DFT results

rev-vdW-DF2 run on trigonal GaBiSe₂Te (No. 156), -0.8% biaxial strain in the (0001) plane finished: electronic density of states near the Fermi level (within about 0.2 eV) = 0.099 states/eV per atom
DFT (r2SCAN) run on orthorhombic CaIrGaSn (No. 36), at 0.5 GPa finished: maximum first-shell Ga–neighbour separation r_max = 3.241 Å, ΔV/V = -0.655 %
DFT (PBEsol) run on FeCoNi6 (Cmcm), +0.5% biaxial strain in the (010) plane finished: lattice parameter a = 4.943 Å, b = 13.83 Å, unit-cell parameter c = 4.940 Å, crystal density = 9.186 g/cc, mean nearest-neighbour distance = 2.442 Å, minimum first-shell distance around Ni = 2.437 Å
PET-OMat-S (machine-learned potential) run on tetragonal Sn₄HgSe₅ (No. 139) finished: arithmetic mean of the Voigt and Reuss shear moduli = 18.00 GPa, E_VRH = 47.60 GPa, C11 = 77.23 GPa, C12 = 47.47 GPa, C13 = 20.73 GPa, C33 = 74.70 GPa
DFT (r2SCAN) run on wurtzite-stannite Cu₂ZnGeS₄ (No. 31), +1.6% uniaxial strain along [010] finished: maximum first-shell Cu–neighbour separation r_max = 2.311 Å, average lateral strain = -0.461 %
r2SCAN+D3(BJ) run on PdO2F2 (P-1), +2.4% biaxial strain in the (100) plane finished: reciprocal of the direction-averaged inverse hole effective mass = 3.176 m₀, ΔE vs. the undeformed cell = 3.998 meV/atom, mean in-plane stress σ∥ (positive = tensile) = 2.423 GPa
PBEsol+SOC run on trigonal Sc₃UCo₆Ge₂ (No. 156), +2% biaxial strain in the (0001) plane finished: electronic density of states near the Fermi level (within about 0.4 eV) = 1.060 states/eV per atom, ΔE vs. the undeformed cell = 9.513 meV/atom, mean in-plane stress σ∥ (positive = tensile) = 5.354 GPa
DFT (PBEsol) run on trigonal La₃YLu₂O₉ (No. 156), -1% biaxial strain in the (10-10) plane finished: cell volume per atom = 14.3 A^3/atom
DFT (r2SCAN) run on MgC12, sheet finished: lattice parameter a = 4.312 Å, mean nearest-neighbour distance = 1.504 Å, distance between the outermost atomic planes = 3.724 Å
PET-OMat-S (machine-learned potential) run on cubic K₂TaAlO₆ (No. 225), -1.5% uniaxial strain along [001] finished: ΔE vs. the undeformed cell = 1.910 meV/atom, axial stress under uniaxial loading (tensile positive) = -3.377 GPa
r2SCAN+rVV10 run on triclinic C₈H₆N₂O₂S₄ (No. 2), at 1 GPa finished: electron effective mass = 0.90 m₀
DFT (r2SCAN) run on Hg2PoTe (P4/mmm), +3% uniaxial strain along [110] finished: min. optical phonon freq. at Γ (imag. as negative) = 10.94 cm⁻¹
optB88-vdW run on triclinic Rb₂GeBr₃Cl₂I (No. 1) (remark: doubtful: it includes the strain energy of another functional's geometry) finished: relative energy vs. the Cm ordering with 60% heteroatomic pairs = -4.858 meV/atom
HSE06@PBE run on rhombohedral Ca₄PdS₆ (No. 167) finished: theoretical band-gap energy = 1.31 eV
DFT (PBEsol) run on cubic PuIn₃ (No. 221) (remark: not the ground state) finished: electronic density of states near the Fermi level (within about 0.2 eV) = 2.389 states/eV per atom, average Fermi velocity = 1.453 10⁵ m/s, spin polarization P close to the Fermi level = 76.97 %, arithmetic mean of the Voigt and Reuss shear moduli = 41.67 GPa, E_VRH = 103.2 GPa, C11 = 108.7 GPa
hybrid DFT (HSE06) run on cubic ordered Mg₀.₂₅Zn₀.₇₅Se (No. 215) finished: electron effective mass = 0.15 m₀
PET-OMat-S (machine-learned potential) run on LaCo2B2 (I4/mmm) finished: formation enthalpy = -0.48 eV/atom
PBEsol+U run on rhombohedral TlCoF₆ (No. 148) (remark: doubtful: the average over energy may be far from the value at the Fermi level itself, and can even change the other way) finished: electronic density of states near the Fermi level (within about 0.2 eV) = 0.487 states/eV per atom
TPSS run on MnRh2Si (Fm-3m) finished: formation enthalpy = -0.62 eV/atom
vdW-DF-cx run on tetragonal YRh₂Al₂ (No. 139) finished: theoretical band-gap energy = 0.00 eV
DFT (PBEsol) run on tetragonal V₂MoSi₂ (No. 127) finished: cell volume per atom = 13.2 A^3/atom
LAK run on hexagonal YbAu₂ (No. 191) finished: cell volume per atom = 22.9 A^3/atom; vs experiment: YbAu2 (I4/mmm): volume = 19.54 Å³/atom (diffraction)
SCAN+rVV10 run on TiSn2PtTe8 (Cm) (remark: doubtful: it includes the strain energy of another functional's geometry) finished: formation enthalpy = -0.34 eV/atom
r2SCAN+D3(BJ) run on rhombohedral SnBiTe₃ (No. 148) (remark: doubtful: it includes the strain energy of another functional's geometry) finished: formation enthalpy = -0.20 eV/atom
DFT (r2SCAN) run on monoclinic ordered PbS₀.₂₅Se₀.₂₅Te₀.₅ (No. 12) finished: lattice parameter a = 14.76 Å, b = 4.458 Å, unit-cell parameter c = 7.720 Å, crystal density = 7.932 g/cc, mean nearest-neighbour distance = 3.092 Å, β (conventional cell) = 100.0 deg
optB88-vdW run on cubic AgPd₂Zn (No. 225) finished: formation enthalpy = -0.30 eV/atom
DFT (r2SCAN) run on PbZn2Se2Te (Immm) finished: electronic density of states near the Fermi level (within about 0.2 eV) = 0.194 states/eV per atom
hybrid DFT (HSE06) run on hexagonal Mn₃Sn, at 2 GPa finished: cell volume per atom = 17.9 A^3/atom; vs experiment: Mn3Sn (P63/mmc) at ambient pressure: volume = 15.77 Å³/atom (diffraction)
hybrid DFT (HSE06) run on cubic ScMn₂ (No. 227) (remark: doubtful: the cell isn't fully relaxed) finished: formation enthalpy = 0.47 eV/atom
DFT (PBEsol) run on orthorhombic RuSbP (No. 31) (remark: without LO-TO splitting) finished: ω_max(Γ) = 433 cm⁻¹
hybrid DFT (HSE06) run on monoclinic BaSbO₃ (No. 12), +2.25% uniaxial strain along [001] (remark: doubtful) finished: reciprocal of the direction-averaged inverse hole effective mass = 0.611 m₀
rVV10 run on orthorhombic CS₂ (No. 64), at 2 GPa (remark: doubtful: two programs disagree under rVV10) finished: reciprocal of the direction-averaged inverse hole effective mass = 0.829 m₀